{"formula": "Ba2SrHf3O9", "sg": "Pmm2", "xc": "MACE-MPA-0 (machine-learned potential)", "incompressibility [GPa]": 159}
{"formula": "RbMn3As5O19", "sg": "Cm, monoclinic", "xc": "PBE+U", "ΔEf [eV atom⁻¹]": -1.7}
{"formula": "Mg3GeO4", "sg": "Cm, monoclinic", "xc": "rev-vdW-DF2", "remark": "doubtful", "hole conductivity effective mass (directional harmonic mean) [m₀]": 2.227}
{"formula": "3C-gallium(III) phosphide", "case": "-2% equibiaxial strain in (110)", "xc": "DFT-PBEsol", "remark": "without LO-TO splitting", "maximum zone-center phonon frequency (no LO-TO splitting) [cm⁻¹]": 374, "experimental value": "unstrained GaP (zinc blende, F-43m): highest zone-centre phonon 367 cm⁻¹ (Raman spectroscopy)"}
{"formula": "MnFe", "sg": "P4/mmm, tetragonal", "xc": "DFT-PBEsol", "remark": "doubtful", "cell volume per atom [Å³/atom]": 10}
{"formula": "Te2P2O9", "sg": "Cc", "case": "+0.5% uniaxial strain along [100]", "xc": "DFT-PBEsol", "distance from O to its farthest first-shell neighbor [Å]": 1.920, "avg. transverse strain εT [%]": -0.135}
{"formula": "copper thiochromite", "sg": "Fd-3m, cubic", "case": "at p = 5 GPa", "xc": "DFT-r2SCAN", "density of electronic states g(E) within roughly 0.4 eV on either side of the Fermi level [states/eV per atom]": 0.329, "near-EF spin polarization [%]": 71.58, "max. atomic spin moment ms [μ_B]": 2.900}
{"formula": "In4GaPAs4", "sg": "I4mm, tetragonal", "case": "ε_biax = +2.25% in the (001) plane, all other strains zero", "xc": "DFT-PBE", "density of electronic states g(E) within roughly 0.2 eV on either side of the Fermi level [states/eV per atom]": 0.610, "ΔE vs. the undeformed cell [meV per atom]": 10.11, "avg. in-plane stress (+ = tension) [GPa]": 2.965}
{"formula": "SiCN2H5BrCl2", "sg": "Pmm2, orthorhombic", "case": "at p = 1.5 GPa", "xc": "HSE06@PBE", "computed bandgap [eV]": 1.6}
{"formula": "Hf2ZrTiO8", "sg": "P-4m2", "case": "at 3 GPa", "xc": "DFT-PBE", "volume strain εV [%]": -1.752}
{"formula": "hcp Hf", "sg": "P63/mmc", "case": "+1.5% biaxial strain in the (10-10) plane", "xc": "DFT-PBE", "computed bandgap [eV]": 0.0, "experimental value": "unstrained Hf (P63/mmc): band gap 0 eV (a metal, no gap)"}
{"formula": "YGa2Al3N6", "sg": "P3m1, trigonal", "case": "ε_biax = +3% in the (11-20) plane, all other strains zero", "xc": "DFT-PBEsol", "electron band mass [m₀]": 0.20}
{"formula": "VSnS4", "sg": "Cmmm, orthorhombic", "case": "at p = 1.5 GPa", "xc": "DFT-r2SCAN", "density of electronic states g(E) within roughly 0.2 eV on either side of the Fermi level [states/eV per atom]": 0.264, "near-EF spin polarization [%]": 68.78, "max. atomic spin moment ms [μ_B]": 1.305}
{"formula": "Pb2TiSnO6", "sg": "P4/mmm, tetragonal", "xc": "MACE-MPA-0+D3(BJ) (machine-learned potential)", "G_VRH [GPa]": 85.54, "E_Hill [GPa]": 219.7, "elastic stiffness constant C11 [GPa]": 288.2, "elastic stiffness constant C12 [GPa]": 118.3, "elastic stiffness constant C13 [GPa]": 109.1, "elastic stiffness constant C33 [GPa]": 279.1}
{"formula": "In3GaN3As", "sg": "Pm, monoclinic", "case": "-2.4% [100] uniaxial strain", "xc": "DFT-PBEsol", "density of electronic states g(E) within roughly 0.2 eV on either side of the Fermi level [states/eV per atom]": 0.114, "ΔE vs. the undeformed cell [meV per atom]": 5.401, "longitudinal stress in uniaxial tension (+) or compression (−) [GPa]": -4.090}
{"formula": "ScGa2B3N6", "sg": "Cm, monoclinic", "xc": "DFT-PBEsol", "remark": "doubtful", "electron band mass [m₀]": 0.82}
{"formula": "In3Se2S", "sg": "Cm", "case": "-1.5% biaxial strain in the (001) plane", "xc": "SevenNet-0+D3(BJ) (machine-learned potential)", "cell volume per atom [Å³/atom]": 28}
{"formula": "indium monotelluride", "sg": "Fm-3m, cubic", "xc": "r2SCAN+D3(BJ)", "incompressibility [GPa]": 49, "experimental value": "bulk modulus 69.7 GPa (6-coordinate)"}
{"formula": "TlYS2", "sg": "R-3m, rhombohedral", "case": "lattice parameters set to TlBiS2 values", "xc": "r2SCANh", "computed minimum direct band gap [eV]": 3.238}
{"formula": "V3WO8", "sg": "Cmmm, orthorhombic", "xc": "LAK", "net magnetization [μB per atom]": 0.4}
{"formula": "CsCl-type cesium bromide", "case": "ε_biax = +2.4% in the (110) plane, all other strains zero", "xc": "DFT (LDA)", "lowest Γ-point phonon frequency excluding acoustic modes (imaginary reported as negative) [cm⁻¹]": 66.89}
{"formula": "BiI", "sg": "F-43m", "xc": "PW91", "density of electronic states g(E) within roughly 0.2 eV on either side of the Fermi level [states/eV per atom]": 1.223, "mean Fermi velocity ⟨vF⟩ [10⁵ m/s]": 3.591}
{"formula": "In2GaAlS6", "sg": "P-6m2", "case": "at 1.5 GPa", "xc": "HSE06@PBE", "computed bandgap [eV]": 1.2}
{"formula": "ordered W0.5Mo0.5O3", "sg": "Cmmm, orthorhombic", "xc": "DFT-PBE", "computed minimum direct band gap [eV]": 0.283}
{"formula": "GaAlAsSb", "sg": "P3m1, trigonal", "xc": "DFT (LDA)", "elastic stiffness constant C33 [GPa]": 135.3, "elastic stiffness constant C44 [GPa]": 28.11, "hole conductivity effective mass (directional harmonic mean) [m₀]": 0.139}
{"formula": "galena (lead sulphide)", "sg": "Fm-3m, cubic", "case": "+2% [110] uniaxial strain", "xc": "PET-OMAD-S (machine-learned potential)", "cell volume per atom [Å³/atom]": 26, "experimental value": "unstrained PbS (Fm-3m): volume 26.06 Å³/atom (250 K, diffraction)"}
{"formula": "silicon carbide", "sg": "Imm2, orthorhombic", "xc": "GFN1-xTB (tight binding)", "cell volume per atom [Å³/atom]": 12, "experimental value": "SiC (R3m): volume 10.36 Å³/atom (diffraction)"}
{"formula": "TaIrO4", "sg": "P21/c, monoclinic", "case": "at p = 20 GPa", "xc": "MACE-MPA-0 (machine-learned potential)", "cell volume per atom [Å³/atom]": 10}
{"formula": "vacancy-ordered double perovskite caesium hexachloroplatinate", "case": "+0.5% [111] uniaxial strain", "xc": "DFT-PBEsol", "remark": "without LO-TO splitting", "maximum zone-center phonon frequency (no LO-TO splitting) [cm⁻¹]": 334, "experimental value": "unstrained Cs2PtCl6 (Fm-3m): highest zone-centre phonon 338.9 cm⁻¹ (low-temperature Raman)"}
{"formula": "lithium gallium telluride", "sg": "R3m, rhombohedral", "xc": "DFT-PBE", "computed bandgap [eV]": 0.0, "experimental value": "LiGaTe2 (chalcopyrite, I-42d): band gap 2.41 eV (single crystal, 298 K)"}
{"formula": "GeSi3C3Sn", "sg": "Cm", "case": "+0.5% biaxial strain in the (100) plane", "xc": "DFT-r2SCAN", "cell volume per atom [Å³/atom]": 14}
{"formula": "strontium zirconium oxide", "sg": "Pm-3m, cubic", "case": "at p = 5 GPa", "xc": "PET-MAD-S 1.6 (machine-learned potential)", "incompressibility [GPa]": 181, "experimental value": "SrZrO3 (Pnma) at ambient pressure: bulk modulus 157 GPa (powder, quoted from McKnight et al. and Knight and Bull)"}